Task: estimate the r2SCAN result for ZnGeN2 in P21/c.
Answer: calculated band-gap energy 1.87 eV
In experiments on ZnGeN2 (Pna21), the band gap is 3.3 eV (approximate value).

Q: What does LDA give for Sn3GeS2Se6 in P-3m1?
A: The atomic volume is 23.0 Å³/atom.

Q: What does LDA give for CuAlI₃Br in Cm?
A: The average electron effective mass is 0.61 m_e.

Task: estimate the PET-MAD-S 1.6 (machine-learned potential) result for ordered AlP₀.₂₅Sb₀.₇₅ in P-4m2 (shear strain of +3% between the [001] and [110] directions).
Answer: strain energy per atom 3.007 meV atom⁻¹ and stress in shear 1.227 GPa

Task: estimate the PET-OMAD-S+D3(BJ) (machine-learned potential) result for CuBiBr₂I₂ in P2/m (P = 3 GPa).
Answer: atomic volume 26.7 Å³/atom

Q: What does vdW-DF-cx give for LiBiO3 in R-3?
A: The atomic volume is 12.7 Å³/atom.

Q: What does HSE06 give for rhombohedral LaFeO3 in R-3c?
A: The total magnetic moment per atom is 0.00 μB per atom.
Experimentally, LaFeO3 (orthorhombic perovskite, Pnma) has a saturation moment per atom of 0.0088 μB (single crystal, in a saturating field, weak ferromagnetic moment of canted antiferromagnet).

Q: What does r2SCAN give for YSiGeNbO8 in I-4m2?
A: The ΔE_f is -2.85 eV per atom.

Q: What does PBEsol give for Cr₂Te₃ (chromium telluride) in R-3 ((11-20)-plane biaxial strain: +1%)?
A: The total magnetic moment per atom is 1.21 μB per atom.
When unstrained CrTe1.5 (alloy, P-31c) is measured, the saturation moment per atom is 0.72 μB (5 K, magnetisation isotherm).

Q: What does rSCAN give for ReMoWS₉ (rhenium molybdenum tungsten sulfide) in P3m1?
A: The calculated band-gap energy is 0.00 eV.

Task: estimate the rigid-ion Morse (force field) result for rutile GeO₂ in P4₂/mnm (-1.6% uniaxial deformation along [100]).
Answer: strain energy per atom 2.556 meV atom⁻¹ and applied uniaxial stress (σ > 0 for tension) -5.436 GPa

Task: estimate the PBE result for Ta₂O₄Se in C2/m (P = 6 GPa).
Answer: atomic volume 20.1 Å³/atom

Task: estimate the WC result for omega-Ti.
Answer: atomic volume 16.5 Å³/atom
As measured, Ti (P63/mmc) has a volume of 17.64 Å³/atom (diffraction).

Task: estimate the PBEsol result for the Ca-Mg compound CaMg₃ in I4/mmm (constrained to the CaAg₃ lattice).
Answer: density of electronic states g(E) within roughly 0.2 eV on either side of the Fermi level 0.653 states/eV per atom and mean Fermi speed 5.501 10⁵ m/s

Q: What does PET-OMat-S (machine-learned potential) give for CrReS₄ (chromium rhenium sulfide) in P2/m?
A: The G_Hill is 82.72 GPa and the VRH-averaged elastic modulus E is 169.1 GPa.

Task: estimate the r2SCAN result for RuRh in R-3m.
Answer: mean Fermi speed 6.347 10⁵ m/s

Task: estimate the PBEsol result for Ga3Al5N8 in Pm (remark: without LO-TO splitting).
Answer: highest-frequency Γ mode without LO–TO splitting 785 cm⁻¹

Q: What does PBEsol give for FeCo2Ni4Au in Pmm2?
A: The atomic volume is 11.3 Å³/atom.

Q: What does LDA give for the Be-Hf compound Be₅Hf in P6/mmm (shear strain of +1.5% between the [1-100] and [0001] directions)?
A: The density of electronic states g(E) within roughly 0.2 eV on either side of the Fermi level is 0.226 states/eV per atom, the strain energy per atom is 1.191 meV atom⁻¹ and the stress in shear is 2.623 GPa.

Task: estimate the r2SCAN result for AuCuSb in Pmm2 (-0.5% biaxial strain in the (001) plane).
Answer: density of electronic states g(E) within roughly 0.2 eV on either side of the Fermi level 0.344 states/eV per atom

Q: What does r2SCAN give for Ba₂TiSnO₆ (barium titanium tin oxide) in Pmm2 (+0.8% uniaxial deformation along [001])?
A: The cell parameter a is 4.061 Å, the unit cell dimension b is 8.081 Å, the cell length c is 4.154 Å, the ρ_calc is 6.543 g/cc, the mean nearest-neighbour distance is 2.140 Å and the shortest Ti–neighbor distance in the first coordination shell is 1.834 Å.

Q: What does PET-MAD-S 1.6 (machine-learned potential) give for HfTiIr2Si4 in Pm?
A: The bulk modulus K is 127 GPa.

Q: What does PBE give for CaTiO₃ (calcium titanium oxide) in Pm-3m (constrained to the PbTiO₃ lattice)?
A: The G_Hill is 87.45 GPa, the VRH-averaged elastic modulus E is 214.9 GPa, the elastic constant C11 is 247.7 GPa, the elastic constant C12 is 74.13 GPa and the elastic constant C44 is 87.89 GPa.
As measured, CaTiO3 (perovskite, Pnma) has a shear modulus of 104 GPa (isotropic aggregate).

Q: What does PET-OMAD-S (machine-learned potential) give for In₄GaBAs₆ in Cm?
A: The ΔE_f is -0.05 eV per atom.

Q: What does HSE06@PBE give for CaCdPI in Pmm2 (P = 1 GPa)?
A: The calculated minimum direct energy gap is 2.371 eV.

Q: What does PBE+D3(BJ) give for TaMo₃S₆Se₂ in Pm ((001)-plane biaxial strain: -2%)?
A: The cell parameter a is 5.469 Å, the unit cell dimension b is 3.158 Å, the cell length c is 12.24 Å, the ρ_calc is 6.436 g/cc, the mean nearest-neighbour distance is 2.419 Å and the shortest Ta–neighbor distance in the first coordination shell is 2.419 Å.

Q: What does PET-OMat-S (machine-learned potential) give for FeNiB (iron nickel boride) in Ima2 ((001)-plane biaxial strain: +3.6%)?
A: The atomic volume is 9.3 Å³/atom.

Q: What does r2SCAN give for Ti2Pt2GeSi in Pmn21 (+0.5% uniaxial strain along [010])?
A: The distance from titanium to the furthest atom in its first coordination sphere is 3.430 Å and the mean lateral strain ε_lat is -0.144 %.

Q: What does LAK give for ZrW2HfSi4 in Pmm2 (at 4 GPa)?
A: The density of electronic states g(E) within roughly 0.2 eV on either side of the Fermi level is 0.347 states/eV per atom.

Task: estimate the PBEsol result for ordered Zr₀.₇₅Ti₀.₂₅Se₂ in Pmm2.
Answer: atomic volume 25.7 Å³/atom

Task: estimate the PBEsol result for the Ni-Al compound NiAl in R-3m (-0.8% uniaxial deformation along [1-100]).
Answer: atomic volume 12.2 Å³/atom
In the lab, unstrained NiAl (Pm-3m) shows a volume of 11.96 Å³/atom (diffraction).

Task: estimate the PBE+U result for TiV₂NbO₈ (titanium vanadium niobium oxide) in Pm.
Answer: density of electronic states g(E) within roughly 0.4 eV on either side of the Fermi level 0.224 states/eV per atom, spin polarization ratio near the Fermi energy 70.21 % and largest on-site spin moment 1.472 μB